{"formula": "Sr₂RuCo₃Ge₄", "sg": "C222", "case": "iridium replacing cobalt (Ir_{Co}) (site 2 of 3), 1 in 9", "xc": "PBEsol", "remark": "doubtful: it relaxed to a cell whose proportions differ from the given one's by over 8%", "substitution energy [eV]": -0.53}
{"formula": "powellite (CaMoO₄)", "case": "(101) face, 4.7 Å film", "xc": "HISS", "EA [eV]": 2.12}
{"formula": "GaBP₂", "sg": "Pmc2₁", "case": "neutral gallium interstitial (Gaᵢ), 32-atom cell", "xc": "r2SCAN", "net spin magnetic moment per cell [μB]": 1, "largest on-site spin moment [μB]": 0.096}
{"formula": "UPt₃", "sg": "P6₃/mmc", "xc": "MVS", "near-Fermi-level density of states (DOS, window half-width ≈ 0.2 eV) [states/eV per atom]": 1.051, "spin polarization near the Fermi level [%]": 80.38, "largest on-site spin moment [μB]": 2.139, "measured": "ordered moment 0.02 μB (for U, neutron scattering)"}
{"formula": "CuSbS₂", "sg": "C2/c", "case": "(110) face, 9.8 Å film", "xc": "HSE06", "calculated band gap Eg [eV]": 0.88, "measured": "bulk CuSbS2 (Pnma): band gap 1.5 eV (approximate)"}
{"formula": "B2 TiRu", "case": "niobium replacing ruthenium (Nb_{Ru}), 25% Nb", "xc": "r2SCAN", "near-Fermi-level density of states (DOS, window half-width ≈ 0.4 eV) [states/eV per atom]": 0.836}
{"formula": "Cu₂CdSnS₃Se", "sg": "Cm", "case": "neutral sulfur interstitial (Sᵢ), 32-atom cell", "xc": "r2SCAN", "calculated largest gap near EF [eV]": 0.264, "calculated electronic gap between occupied and empty levels [eV]": 0.264}
{"formula": "Na2PdH4", "sg": "I4/mmm", "case": "neutral O interstitial, 28-atom cell, from the pure elements", "xc": "HSE06", "remark": "doubtful: it includes the strain energy of another functional's geometry", "defect formation enthalpy ΔHf [eV]": -2.47}